{"formula": "4H-SnS2", "xc": "PET-OMAD-S+D3(BJ) (machine-learned potential)", "mean κ_lat (T = 300 K) [W/m·K]": 10.03, "lattice thermal conductivity perpendicular to the c axis at 300 K [W/m·K]": 13.95, "phonon thermal conductivity along the c-axis at 300 K [W/m·K]": 2.196, "directionally averaged lattice thermal conductivity at 300 K without isotope scattering [W/m·K]": 10.31, "experiment": "SnS2 (P-3m1): thermal conductivity = 3.45 W/(m K) (nanostructure, 16 nm, in the basal plane, 295 K, microfabricated thermoelectric measurement platform)"}
{"formula": "Ge3 Si6 Sn1", "sg": "Imm2, #44", "case": "(100) plane strained biaxially by +3%", "xc": "DFT-LDA", "lowest zone-center optical phonon frequency (negative if imaginary) [cm^-1]": 60.90}
{"formula": "Mg1 O2 V1", "sg": "C2/m, #12", "xc": "LC-ωPBE", "theoretical energy gap [eV]": 8.65}
{"formula": "Al1 Cu1 Ir2", "sg": "P4mm, #99", "xc": "GGA-PBEsol", "θD from elastic constants [K]": 365.6}